DFT results

Stillinger-Weber (force field) run on Hg3ZnSTe3 in R3m finished: elastic constant C44 = 15.08 GPa, ν_VRH = 0.347, polycrystalline longitudinal sound velocity = 3.094 km s⁻¹, transverse acoustic velocity vT in polycrystalline form = 1.499 km s⁻¹, elastic Debye temperature θD = 161.5 K
rSCAN run on orthorhombic Pd3Pt9Al4 in Amm2 (remark: doubtful: it includes the strain energy of another functional's geometry) finished: E_form = -0.72 eV per atom
HSE06 run on trigonal NaSrLaBr6 in P3 finished: E_form = -2.19 eV per atom
DD-PBE0 run on tetragonal CsNa2VSe4 in I-42m finished: calculated lowest direct bandgap = 2.245 eV
r2SCAN run on Ba2SnSe2S2 in P21/m finished: E_form = -1.63 eV per atom
rVV10 run on triclinic C18H12N2O2 in P-1 (remark: without LO-TO splitting) finished: ω_max(Γ) = 3125 cm-1
r²SCAN+D3(BJ) run on C18H4Cl4As4S4 in P-1, at 0.5 GPa (remark: without LO-TO splitting) finished: ω_max(Γ) = 3189 cm-1
AM05 run on rhombohedral Ti3Nb2V2N7 in R3m, at 10 GPa finished: electronic density of states near the Fermi level (within about 0.4 eV) = 0.552 states/eV per atom
HSE06+D3(BJ) run on BaRuAs in P4/nmm finished: atomic volume = 26.5 Å³/atom
r2SCAN run on TaNb3AsP3 in Cm, at 5 GPa finished: atomic volume = 15.9 Å³/atom
r2SCAN run on trigonal ordered Si0.5Ge0.5C in P3m1 finished: average electron effective mass = 0.38 m₀
PBEsol run on hexagonal NbW4CrN6 in P-6m2, spins alternating (0001) planes finished: electronic density of states near the Fermi level (within about 0.4 eV) = 0.568 states/eV per atom, maximum atom-resolved spin moment = 0.417 Bohr magnetons
r²SCAN+D3(BJ) run on rhombohedral tin diselenide in R-3m, on the lattice of SnS2 finished: average distance from each atom to its closest neighbor = 2.656 Å, mean distance between the selenium site and the 3 closest atoms = 2.656 Å
HSE06 run on monoclinic Y2GdScS6 in C2/m finished: total magnetic moment per atom = 0.70 μB per atom
HSE06 run on HgIn4Sb4Te in R3m, on the lattice of HgIn4As4Te finished: calculated lowest direct bandgap = 1.053 eV
HSE06 run on tetragonal MnPtP in P4/nmm finished: electronic density of states near the Fermi level (within about 0.2 eV) = 0.274 states/eV per atom, spin polarization ratio near the Fermi energy = 27.04 %, maximum atom-resolved spin moment = 3.985 Bohr magnetons
LDA run on tetrataenite (NiFe), +1.12% shear strain between [001] and [100] finished: total magnetic moment per atom = 1.51 μB per atom [experimental value: unstrained NiFe (alloy, Fm-3m): saturation moment per atom = 1.64 μB (magnetic induction)]
MACE-MPA-0+D3(BJ) (machine-learned potential) run on cubic lithium hexahydridoplatinate(IV) in Fm-3m, +2% uniaxial strain along [110], other dimensions held finished: ΔE vs. the undeformed cell = 0.657 meV per atom, uniaxial tensile stress (negative in compression) = 1.269 GPa
r2SCAN run on tetragonal TiFe3Cd2 in P4/mmm (remark: doubtful) finished: total magnetic moment per atom = 1.13 μB per atom
MACE-MPA-0 (machine-learned potential) run on rhombohedral bismuth sulfide in R-3c finished: isotropic shear modulus μ (Hill approximation) = 8.23 GPa, E_Hill = 22.99 GPa, elastic constant C11 = 42.49 GPa, elastic constant C12 = 34.27 GPa, elastic constant C13 = 32.08 GPa, elastic constant C33 = 55.65 GPa [experimental value: Bi2S3 (Pnma): Young's modulus = 41.5 GPa]
HSE06 run on orthorhombic WCrPd6 in Pmm2, on the lattice of WCrNi6 finished: electronic density of states near the Fermi level (within about 0.4 eV) = 0.348 states/eV per atom, maximum atom-resolved spin moment = 3.164 Bohr magnetons
SCAN+rVV10 run on trigonal RbLiPtF6 in P-31c (remark: doubtful: it includes the strain energy of another functional's geometry) finished: total-energy difference E − E(ordered P312) = 0.051 meV per atom
AM05+SOC run on tetragonal Mo2CrNiN in P4/mmm finished: electronic density of states near the Fermi level (within about 0.2 eV) = 1.054 states/eV per atom
r2SCAN run on trigonal TiW3CN3 in P3m1 finished: crystallographic density Dx = 13.35 g/cm3, average distance from each atom to its closest neighbor = 2.141 Å, cell length a = 2.927 Å, unit-cell parameter c = 10.95 Å, mean distance between the tungsten site and the 6 closest atoms = 2.194 Å